First-principles data

compound; space group; case; functional; remark; result; experiment
BiSbSeTe2; -; sheet, under an in-plane biaxial strain of -3%; DFT-PBE; -; calculated band gap 0.87 eV; -
layered Li2MnO3; C2/m; uniaxially strained by +1.6% along [010], zero transverse strain; PBE+U; doubtful; hole mass (harmonic mean over directions) 1.980 m_e; -
MnFeNi6; P4/mmm; +1% uniaxial strain along [001]; DFT (LDA); -; "density of states within about 0.2 eV of the Fermi level 0.917 states/eV per atom; spin polarisation near the Fermi level -11.77 %; largest spin moment on one atom 2.950 μB; energy relative to the unstrained cell 0.623 meV/atom; uniaxial stress, positive in tension 1.945 GPa"; -
cubic LiBr; Fm-3m; constrained to the LiCl lattice; HSE06@PBE; -; calculated smallest direct gap 7.317 eV; unstrained LiBr (NaCl structure, Fm-3m): band gap = 7.6 eV
orthorhombic Mn2GaSi; Pmn21; NM calculation; DFT-r2SCAN; -; density of states within about 0.2 eV of the Fermi level 1.364 states/eV per atom; -
SnSi7; P-43m; +1% biaxial strain in the (001) plane, other dimensions held; DFT-HSE06; -; calculated smallest direct gap 0.759 eV; -
rhombohedral LuCuO2; R-3m; external pressure of 1.5 GPa; DFT-r2SCAN; -; volume 14.4 Å³ per atom; -
MoSTe; -; sheet; r2SCAN+rVV10; doubtful; ionization potential 4.57 eV; -
hexagonal BaZrS3; P63/mmc; -; PET-OMat-S (machine-learned potential); -; "elastic constant C11 74.03 GPa; elastic constant C12 30.97 GPa; elastic constant C13 13.17 GPa; elastic constant C33 93.75 GPa; elastic constant C44 -9.86 GPa"; -
trigonal SrCeO3; P3m1; biaxially strained by +2.4% in the (0001) plane; DFT-PBE; -; strain normal to the (0001) plane -2.573 %; -
HBr phase III; Cmc21; -; rev-vdW-DF2; doubtful; lattice constant a 6.336 Å; a = 6.12, b = 5.44, c = 5.614 Å (diffraction, on the paper's own axes)
tetragonal Pb2HfNbO6; P4/mmm; biaxially strained by -1.5% in the (001) plane; optB88-vdW; doubtful; energy relative to the unstrained cell 6.992 meV/atom; -
tetragonal SrMnPbBi; I4/mmm; -; DFT (LDA); not the ground state; "density of states within about 0.2 eV of the Fermi level 0.912 states/eV per atom; spin polarisation near the Fermi level -22.68 %; largest spin moment on one atom 3.613 μB"; -
monoclinic SnSi3CGe3; Cm; biaxially strained by +1.5% in the (001) plane; DFT-PBEsol; -; volume 20.1 Å³ per atom; -
rhombohedral Ge2SSe; R-3m; external pressure of 6 GPa; PET-OMAD-S (machine-learned potential); -; volume 18.7 Å³ per atom; -
Li2SrHfGe2; P-62m; -2.4% uniaxial strain along [11-20]; DFT-PBE; -; calculated band gap 0.00 eV; -